DFT results

Q: What does DD-PBE0 give for In2O3 in P63/mmc?
A: The calculated E_g (direct) is 3.120 eV.
Experimentally, In2O3 (cubic, Ia-3) has a band gap of 2.8 eV.

Task: estimate the PBEsol+D3 result for SrCdBiF in P4/nmm (uniaxially strained by +1% along [110]).
Answer: calculated E_g (direct) 0.252 eV

Task: estimate the rVV10 result for AlSbSe3 in C2/m.
Answer: calculated E_g (direct) 1.048 eV

Task: estimate the HSE result for ilmenite-type zinc metasilicate in R-3.
Answer: calculated E_g (direct) 6.185 eV

Q: What does r2SCAN0 give for Na3YO3 in Pm-3m (constrained to the Na3LaO3 lattice)?
A: The calculated E_g (direct) is 3.890 eV.

Task: estimate the r2SCAN0 result for Ga3NAs2 in I-4m2 (+0.5% biaxial strain in the (001) plane).
Answer: calculated E_g (direct) 1.127 eV

Task: estimate the HISS result for Ga4N2PAs in I-42m.
Answer: calculated E_g (direct) 0.354 eV

Q: What does HSE give for ordered InAs0.2Sb0.8 in Cm?
A: The calculated E_g (direct) is 0.212 eV.

Task: estimate the CAM-B3LYP result for Na2LiSbSe4 in I-4.
Answer: calculated E_g (direct) 5.278 eV

Q: What does HISS give for Li2O (dilithium oxide) in Pnma?
A: The calculated E_g (direct) is 8.608 eV.

Q: What does PBEsol0 give for KIrS2 in P-3m1 (constrained to the KIrSe2 lattice)?
A: The calculated E_g (direct) is 3.138 eV.

Task: estimate the r2SCAN+rVV10 result for GeSb4Se7 in P-3m1 (shear strain of +4.5% between the [1-100] and [0001] directions).
Answer: calculated E_g (direct) 0.201 eV

Task: estimate the TPSSh result for BaHfV2O8 in P-3m1 (+1% (10-10) biaxial strain).
Answer: calculated E_g (direct) 4.103 eV

Q: What does r2SCAN+D3(BJ)-ATM+SOC give for YIn2Ga2N5 in Imm2 (constrained to the ScIn2Ga2N5 lattice)?
A: The calculated E_g (direct) is 1.178 eV.

Task: estimate the B3LYP result for In2AlAs3 in Imm2.
Answer: calculated E_g (direct) 1.320 eV

Task: estimate the HSE result for Sc2GaN3 in Immm (-1.2% biaxial strain in the (001) plane).
Answer: calculated E_g (direct) 2.675 eV

Task: estimate the WC result for NaCaSeCl in R3m.
Answer: calculated E_g (direct) 2.667 eV

Q: What does HISS give for molybdic oxide-II in P2_1/m?
A: The calculated E_g (direct) is 4.941 eV.
As measured, MoO3 (orthorhombic alpha-MoO3, Pnma) has a smallest direct gap of 3.2 eV (nanostructure, diffuse reflectance spectroscopy).

Task: estimate the TASK result for SnPbYI7 in Cm.
Answer: calculated E_g (direct) 3.156 eV

Task: estimate the r²SCAN result for SnPtS4 in Imma (constrained to the SnPtSe4 lattice).
Answer: calculated E_g (direct) 1.478 eV

Task: estimate the GW (G0W0 from PBE) result for CaSnF6 in P312.
Answer: calculated E_g (direct) 9.829 eV

Task: estimate the HISS+SOC result for rhombohedral Sb2Te3 in R-3m (+3.6% shear strain between [1-100] and [11-20]) (remark: doubtful: the gap is so narrow that the bands may be crossed or inverted).
Answer: calculated E_g (direct) 0.050 eV

Q: What does PBE0-1/3 give for Al2Te5 in I4/m?
A: The calculated E_g (direct) is 3.143 eV.

Q: What does HSE06+D3(BJ) give for ordered ReS1.5Te0.5 in Pm (remark: doubtful)?
A: The calculated E_g (direct) is 1.064 eV.